- MgZn3O4 (P-43m), -1.5% uniaxial strain along [001]: PBEsol average volume per atom 12 Å^3/atom
- tetragonal EuGe2 (europium digermanide) (I4/mmm, #139): PET-OMat-S (machine-learned potential) average volume per atom 27 Å^3/atom
- Nb2Ni3Co (R-3m), at 10 GPa: PET-MAD-S 1.6 (machine-learned potential) average volume per atom 12 Å^3/atom
- 4H-gallium(II) selenide, ε_[11-20] = -1%, uniaxial: PBEsol+D3 average volume per atom 24 Å^3/atom; vs expt.: unstrained GaSe (P63mc): volume 24.41 Å³/atom (diffraction)
- trigonal Cu3Ni2 (P-3m1, #164): r²SCAN+rVV10 average volume per atom 12 Å^3/atom
- In2GaP3 (I-4m2), -1.5% biaxial strain in the (001) plane: PBEsol average volume per atom 23 Å^3/atom
- tetragonal Cu2GaRh (P4/mmm, #123), ε_[110] = +3%, uniaxial: HSE06 average volume per atom 13 Å^3/atom
- hexagonal O3PdSr (P6_322, #182): r²SCAN+D3(BJ) average volume per atom 15 Å^3/atom
- trigonal AsGa4P2Sb (P3m1, #156): HSE06 average volume per atom 23 Å^3/atom
- ottemannite (tin sesquisulfide): PBEsol average volume per atom 23 Å^3/atom; vs expt.: volume 23.28 Å³/atom (diffraction)
- lutetium hafnate pyrochlore: AM05 average volume per atom 13 Å^3/atom
- trigonal Al2BGaSb4 (P3m1, #156): PBEsol average volume per atom 26 Å^3/atom